Calculated properties

| formula | space group | case | method | remark | result | observed |
|---|---|---|---|---|---|---|
| YRu3AlSi | P63/mmc | - | MACE-MPA-0 (machine-learned potential) | - | formation energy -0.52 eV atom⁻¹ | - |
| wurtzite aluminium nitride | - | - | DFT-PBE | - | orientationally averaged effective hole mass (harmonic average) 0.658 m₀ | - |
| chromous bromide | P-3m1 | - | DFT (r2SCAN) | - | density of states at the Fermi level 1.476 states/eV per atom; average v_F 1.379 10⁵ m/s; spin polarisation near the Fermi level 100 %; highest spin magnetic moment among all atomic sites 3.538 μ_B | - |
| HfRhGe | P-62m | -2% [0001] uniaxial strain | MACE-MPA-0 (machine-learned potential) | - | ΔE vs. the undeformed cell 2.652 meV per atom; uniaxial stress σ (positive in tension) -2.466 GPa | - |
| Sn2Ge5Si5 | P3m1 | - | PET-OMat-S (machine-learned potential) | - | polycrystalline shear modulus in the Voigt-Reuss-Hill approximation 42.03 GPa; Young's modulus (Voigt–Reuss–Hill average) 102.4 GPa; C11 121.3 GPa; C12 31.79 GPa; C13 26.83 GPa; C33 132.5 GPa | - |
| SnBi4Te7 | P-3m1 | - | DFT (LDA) | - | volume 32.6 Å3/atom | - |
| Ga4Al2P3As3 | P3m1 | +0.5% [11-20] uniaxial strain | DFT (LDA) | - | theoretical bandgap 0.69 eV | - |
| potassium metaantimonate | Pnma | (100) biaxial strain, ε = -2.4% | HSE06@PBE | doubtful: a single step from semilocal orbitals may not be sound here | theoretical direct band gap 0.723 eV | - |
| HfSTe | - | nanosheet, +1.2% equibiaxial in-plane strain | PW91 | - | near-Fermi-level density of states (DOS, window half-width ≈ 0.2 eV) 0.181 states/eV per atom | - |
| elemental tantalum | I4/mmm | - | RPBE | - | near-Fermi-level density of states (DOS, window half-width ≈ 0.4 eV) 1.176 states/eV per atom | - |
| Hf3Si3N8 | Pm | on the lattice of Ge3Si3N8 | DFT-PBE | - | m_e* 0.77 m₀ | - |
| elpasolite (dipotassium sodium aluminum hexafluoride) | - | (111) biaxial strain, ε = +1% | DFT-PBE | - | theoretical direct band gap 6.710 eV | - |
| hexagonal cadmium(II) telluride | - | - | DFT (LDA) | without LO-TO splitting | highest phonon wavenumber at q = 0 (without LO–TO splitting) 153 cm-1 | CdTe (F-43m): highest zone-centre phonon 141 cm⁻¹ (Raman scattering) |
| simple cubic germanium | Pm-3m | - | DFT-PBE | - | volume 19.9 Å3/atom | Ge (Fd-3m): volume 22.64 Å³/atom (298 K, diffraction) |
| Ge2Si | I-4m2 | - | DFT (LDA) | - | theoretical bandgap 0.40 eV | - |
| MnCu3 | P4/mmm | - | DFT (r2SCAN) | not the ground state | theoretical bandgap 0.00 eV | - |
| Ba2CuTeO6 | I4/mmm | - | DFT-PBEsol | - | near-Fermi-level density of states (DOS, window half-width ≈ 0.2 eV) 0.173 states/eV per atom; highest spin magnetic moment among all atomic sites 0.600 μ_B | - |
| TiZrGe | Cmcm | - | vdW-DF-cx | - | volume 18.1 Å3/atom | - |
| WO3 | P4/nmm | - | DFT-PBEsol | doubtful | orientationally averaged effective hole mass (harmonic average) 1.651 m₀ | - |
| WTiSi2 | Pm | +1.6% [100] uniaxial strain, lateral dimensions fixed | DFT-PBEsol | - | avg. NN distance r_NN 2.533 Å; shortest center-to-vertex distance in the Si coordination polyhedron 2.513 Å; maximum first-shell Si–neighbour separation r_max 2.668 Å | - |
| tetragonal PbTiO3 | P4mm | - | DFT-PBEsol | - | a-axis lattice constant 3.862 Å; D_calc 7.927 g cm⁻³; avg. NN distance r_NN 1.991 Å; maximum first-shell O–neighbour separation r_max 1.967 Å | a = 3.902, c = 4.147 Å (tetragonal), density 7.9 g/cm³ (single crystal) |
| WMoO4 | P-6m2 | -1% [1-100] uniaxial strain | PBE+D3(BJ) | - | average lateral strain 0.225 % | - |
| AuCuSn2 | R-3 | +1% biaxial strain in the (0001) plane | PET-MAD-S 1.6 (machine-learned potential) | - | ΔE vs. the undeformed cell 1.847 meV per atom; average in-plane normal stress (+ tensile, − compressive) 1.409 GPa | - |
| BST 50/50 | P4/mmm | (110) biaxial strain, ε = -1.5% | DFT (r2SCAN) | - | orientationally averaged effective hole mass (harmonic average) 1.220 m₀; ΔE vs. the undeformed cell 7.411 meV per atom; average in-plane normal stress (+ tensile, − compressive) -6.235 GPa | - |